Computed values

Crystal, Symmetry, System, Functional, Calculated band gap [eV], observed
SnGeS2Se2, P2/m, "sheet, 1 layer", PBE+D3(BJ), 0.2, -
CdI2-type platinum(IV) oxide, -, "two-dimensional crystal, layer count 4", HSE03, 2.7, "PtO2 (P-3m1): band gap 1.3 eV (film, optical)"
SiGe, P-3m1, "(11-20) surface, 11.9 Å film, hydrogen-capped", HSEsol, 1.5, "Si0.5Ge0.5 (alloy, amorphous): optical gap 1.45 eV (film, hydrogenated a-Si,Ge:H, about 50 at.% Ge, glow discharge, Tauc plot)"
CuGe2Ir, Pnnm, "(010) facet, thickness t = 13.1 Å", WC, 0.0, -
KNa, Pm-3m, -, revPBE+D3, 0.0, -
S4SnZr, P2/m, -, HSE06, 0.8, -
Ge2SbScSe5, P3m1, -, HSEsol, 0.9, -
LiCuH2, I-42d, "(110) surface, 6.0 Å film", PBE+D3(BJ), 1.7, -
hafnium oxysulfide, P2_13, -, HSE06@PBE, 4.1, -
CCr2NNb2, P4mm, "(110) facet, thickness t = 8.6 Å", optB88-vdW, 0.0, -
antifluorite potassium chloroplatinate, -, "(110) facet, thickness t = 13.7 Å", PBE0@PBE, 3.9, -
ordered Sn0.5Ge0.5Se, Pmc2_1, "two-dimensional crystal, layer count 3", rev-vdW-DF2, 0.5, -